When Ga3SbAs2(11-20) surface in No. 156 (6.3 Å thick layer) is calculated with GGA-PBE, the CBM depth below vacuum is 4.58 eV. We ran GGA-PBE on Cs2PtC2(11-20) surface in No. 164 (8.6 Å thick layer) and found that its CBM depth below vacuum is 1.63 eV. We ran GGA-PBEsol on Pb3Se2Te(010) surface in No. 11 (4.4 Å thick layer) and found that its CBM depth below vacuum is 3.44 eV. When a (100)-oriented surface of argutite (GeO2) (8.9 Å thick layer) is calculated with LDA, the CBM depth below vacuum is 6.65 eV. When a two-dimensional structure of ordered Hf0.5Zr0.5PI0.25Cl0.75 is calculated with WC (remark: doubtful), the CBM depth below vacuum is 4.48 eV. We ran HSEsol on alpha-cristobalite SiO2(001) surface in No. 92 (12.4 Å thick layer) and found that its CBM depth below vacuum is 4.01 eV. When SiO2 (amorphous) is measured, the electron affinity is 0.9 eV (300 K, approximate). When Zn3STe2(010) surface in No. 8 (12.6 Å thick layer) is calculated with HSE06@PBE, the CBM depth below vacuum is 3.55 eV. We ran GGA-PBEsol on fluorite-type SrCl2(110) surface (17.1 Å thick layer) and found that its CBM depth below vacuum is 1.49 eV. When ordered GaP0.5As0.5(11-20) surface in No. 156 (7.8 Å thick layer) is calculated with GGA-PBEsol, the CBM depth below vacuum is 3.88 eV. When a two-dimensional structure of Bi2ScSbSe2Te4 in No. 6 (1 layer thick) is calculated with PBE+D3(BJ) (remark: doubtful), the CBM depth below vacuum is 4.45 eV. We ran HSE06@PBE on InAl2P3(100) surface in No. 36 (17.9 Å thick layer) and found that its CBM depth below vacuum is 3.66 eV. We ran HSE06@PBE on 4H-SiC(10-10) surface (H-terminated 10.7 Å slab) and found that its CBM depth below vacuum is 2.03 eV. When a two-dimensional structure of BN in No. 187 (1 layer thick) is calculated with HSE, the CBM depth below vacuum is 1.00 eV. When BN (cubic, F-43m) is measured, the electron affinity is -0.3 eV. We ran GGA-PBEsol on Tl3AsSe3(11-20) surface in No. 160 (4.9 Å thick layer) and found that its CBM depth below vacuum is 2.89 eV. When K2PtH4(100) surface in No. 139 (14.2 Å thick layer) is calculated with BLYP, the CBM depth below vacuum is 2.18 eV. We ran PBE+D4 on rock-salt NaBr(110) surface (8.5 Å thick layer) and found that its CBM depth below vacuum is 2.34 eV. When NaBr (Fm-3m) is measured, the electron affinity is 0.4 eV (experimental parameter quoted from the review by Poole et al.).